crystal & space group & system & functional & remark & result & measured \\
\hline
hexagonal InNTi$_{2}$ & P6$_{3}$/mmc, no. 194 & Pb$_{In}$ center, sublattice concentration 1/8 & GGA-PBEsol & - & density of electronic states g(E) within roughly 0.4 eV on either side of the Fermi level 0.540 states/eV per atom & - \\
orthorhombic N$_{5}$Sc$_{3}$Y$_{2}$ & Immm, no. 71 & - & PET-OMat-S (machine-learned potential) & - & E$_{f}$ -1.8 eV/atom & - \\
orthorhombic Ge$_{3}$Ni$_{2}$Pd$_{4}$ & Amm2, no. 38 & - & GGA-PBEsol & - & cell volume per atom 14 A^3/atom & - \\
monoclinic Bi$_{2}$Sb$_{4}$Se$_{3}$Te$_{6}$ & C2/m, no. 12 & two-dimensional crystal, 1 layer thick & PBE+D3(BJ) & - & energy of cleavage 0.4 J/m^2 & - \\
orthorhombic Mo$_{3}$Se$_{8}$W & Pmm2, no. 25 & neutral Se$_{Mo}$ center (site 1 of 3), 24-atom cell, chemical potentials of the pure elements & r²SCAN & doubtful: it includes the strain energy of another functional's geometry & energy of formation 5.6 eV & - \\
tetragonal Pb$_{3}$Sr$_{2}$ & P4/mbm, no. 127 & (100) surface, d$_{slab}$ = 8.4 Å & GGA-PBE & - & density of electronic states g(E) within roughly 0.2 eV on either side of the Fermi level 0.734 states/eV per atom & - \\
brucite H$_{2}$MgO$_{2}$ & - & - & LDA & - & cell volume per atom 8 A^3/atom & volume = 8.20 Å³/atom (diffraction) \\
orthorhombic CoCuGe$_{2}$ & Pmn2$_{1}$, no. 31 & (100) surface, d$_{slab}$ = 5.2 Å & r²SCAN & - & WF 4.5 eV & - \\
trigonal AlGaN$_{4}$Sc$_{2}$ & P3m1, no. 156 & (11$\bar{2}$0) surface, d$_{slab}$ = 8.3 Å & GGA-PBE & - & conduction band minimum below the vacuum level 2.0 eV & - \\
HgZnS2 & P3m1 & (11-20) surface, 5.9 Å film & PET-OMat-S (machine-learned potential) & - & surface energy γ 0.2 J/m^2 & - \\
BaAl4 & I4/mmm & Rb substituting for Ba, 1 in 5 & GGA-PBEsol & - & length of lattice vector a 4.504 Å; c lattice constant 11.38 Å; average distance from the dopant site to its 16 nearest neighbors 3.543 Å; ΔV$_{atom}$/V$_{atom}$ 0.173 % & - \\
MgHg4S5 & I-4m2 & P substituting for S (site 2 of 3), 10% P & PBE+D3(BJ) & doubtful & total spin magnetic moment of the cell 0.329 μB; largest single-site spin moment (m$_{max}$) 0.135 μB & - \\
alpha-OPb & P4/nmm, no. 129 & two-dimensional crystal, 4-layer slab & HSE06@PBE & - & ionisation energy 4.8 eV & - \\
trigonal Mo$_{2}$Se$_{3}$Te & P3m1, no. 156 & Sb$_{Te}$ center, sublattice concentration 1/4 & PBE+D3(BJ) & - & length of lattice vector a 3.321 Å; c lattice constant 12.96 Å; average distance from the dopant site to its 3 nearest neighbors 2.784 Å; ΔV$_{atom}$/V$_{atom}$ -0.684 % & - \\
orthorhombic CuLiNbZr & Pmm2, no. 25 & - & MACE-MPA-0 (machine-learned potential) & without LO-TO splitting & highest phonon wavenumber at q = 0 (without LO–TO splitting) 399 cm-1 & - \\
MgZnSe2 & R3m & (11-20) surface, 6.1 Å film & RPBE & - & conduction band minimum below the vacuum level 3.4 eV & - \\